First-principles data

Within HSE06@PBE, the (11-20) surface of wurtzite InP (P63mc) (10.4 Å film) is found to have a calculated smallest direct gap of 1.921 eV. When InP (P63mc) is measured, the band gap is 1.42 eV (nanostructure, 300 K, photoluminescence). The (001) surface of B1 YN (17.2 Å thick film) was studied in HSE06@PBE, where its calculated smallest direct gap equals 1.316 eV. Experiment gives bulk YN (Fm-3m) a smallest direct gap of 1.45 eV (powder, optical absorption edge). As2 Nb1 (C2/m, no. 12) was studied in HSEsol (remark: doubtful: the gap is so narrow that the bands may be crossed or inverted), where its calculated smallest direct gap equals 0.381 eV. 2H-SnS2 (P-3m1) was studied in HSE06@PBE, where its calculated smallest direct gap equals 2.545 eV. In the lab, it shows a smallest direct gap of 2.88 eV (CdI2 type, single crystal, forbidden direct transitions, optical absorption). alpha-GeSe (Pnma, no. 62) was studied in HSE06, where its calculated smallest direct gap equals 1.359 eV. When it is measured, the smallest direct gap is 1.21 eV (orthorhombic layered, 300 K, photoreflectance). Within r2SCAN+rVV10, Br3 Ir1 (C2/m, no. 12) is found to have a calculated smallest direct gap of 1.828 eV. The (10-10) surface of wurtzite CdTe (P6_3mc, no. 186) (8.1 Å thick film) was studied in HSE06@PBE, where its calculated smallest direct gap equals 2.017 eV. In the lab, CdTe (P63mc) shows a band gap of 1.47 eV (film, UV-Vis absorption). The (11-20) surface of As4 Ga3 In2 P1 (R3m, no. 160) (8.2 Å thick film) was studied in HSE06+D3(BJ), where its calculated smallest direct gap equals 1.869 eV. ordered Ga0.8Al0.2As (Cm, no. 8) was studied in HSE06@PBE, where its calculated smallest direct gap equals 1.077 eV. When Ga0.8Al0.2As (alloy, F-43m) is measured, the band gap is 1.76 eV (film, low temperature, -400 mV bias, photocurrent onset). Within GLLB-SC, tetragonal SiS2 (I-42d) is found to have a calculated smallest direct gap of 5.553 eV. YSbI6 (R3) was studied in HSE06@PBE, where its calculated smallest direct gap equals 3.422 eV. Within PBE, the (100) surface of Ag1 La1 O1 S1 (P4/nmm, no. 129) (8.1 Å thick film) is found to have a calculated smallest direct gap of 1.292 eV. Hf1 S6 Sn2 (C2/m, no. 12) was studied in GLLB-SC, where its calculated smallest direct gap equals 1.845 eV. The (001) surface of ordered Ge0.5Si0.5O2 (P2_1/c, no. 14) (4.7 Å thick film) was studied in PBE0@PBE, where its calculated smallest direct gap equals 7.035 eV. Within r2SCAN, the (100) surface of Mg1 Te3 Zn2 (Imm2, no. 44) (4.4 Å thick film) is found to have a calculated smallest direct gap of 3.063 eV. Within HSE06, Mo1 S1 Se1 (P-3m1, no. 164) is found to have a calculated smallest direct gap of 2.169 eV. Within PBE0@PBE, the (001) surface of scheelite-type KO4I (9.7 Å thick film) is found to have a calculated smallest direct gap of 5.376 eV. CsCaBr3 (P63/mmc) was studied in PBE0@PBE, where its calculated smallest direct gap equals 6.393 eV. Within PBEsol, Nb1 O5 Ta1 (P2_1/m, no. 11) is found to have a calculated smallest direct gap of 2.751 eV. The (100) surface of t-ZrO2 (7.2 Å thick film) was studied in PBE0@PBE, where its calculated smallest direct gap equals 6.205 eV. When ZrO2 (tetragonal, P42/nmc) is measured, the smallest direct gap is 5.87 eV (film, nanostructure, 5 nm layers in Al2O3 nanolaminate, Al2O3 absorption subtracted, optical transmission and reflection). An atomically thin sheet of H1 O2 Sc1 (Cmc2_1, no. 36) (number of layers: 1) was studied in rev-vdW-DF2, where its calculated smallest direct gap equals 3.759 eV. The (11-20) surface of rhombohedral BiAlO3 (5.4 Å thick film) was studied in HSE06@PBE, where its calculated smallest direct gap equals 3.789 eV. The (11-20) surface of 2H-LiNbS2 (8.4 Å thick film) was studied in PBEsol (remark: doubtful: the gap is so narrow that the bands may be crossed or inverted), where its calculated smallest direct gap equals 0.119 eV. Within PBE, the (100) surface of α-cristobalite-like CO2 (8.0 Å thick film) is found to have a calculated smallest direct gap of 4.372 eV. The (010) surface of ordered Sb2S1.5Te1.5 (C2/m, no. 12) (8.1 Å thick film) was studied in HSE06, where its calculated smallest direct gap equals 1.328 eV. Within PBE, the (11-20) surface of La1 O3 Y1 (P3m1, no. 156) (3.8 Å thick film) is found to have a calculated smallest direct gap of 3.165 eV. Within HSE06@PBE, the (11-20) surface of Cd1 Pb1 S1 Te1 (R3m, no. 160) (4.2 Å thick film) is found to have a calculated smallest direct gap of 2.846 eV. The (001) surface of galena (PbS) (Fm-3m, no. 225) (14.7 Å thick film) was studied in HSEsol, where its calculated smallest direct gap equals 1.161 eV. Experimentally, bulk PbS (rocksalt, Fm-3m) has a smallest direct gap of 0.41 eV (300 K). Within HSE06, the (100) surface of Bi2 O2 Se1 (I4/mmm, no. 139) (3.9 Å thick film) is found to have a calculated smallest direct gap of 2.265 eV. Within PBE, the (100) surface of In3NAs2 (Imm2) (8.1 Å film) is found to have a calculated smallest direct gap of 0.815 eV. The (10-10) surface of As2 In6 P3 Sb1 (P31m, no. 157) (19.5 Å thick film) was studied in PBEsol, where its calculated smallest direct gap equals 0.455 eV. Within WC, H5As3O10 (P-1) is found to have a calculated smallest direct gap of 3.228 eV.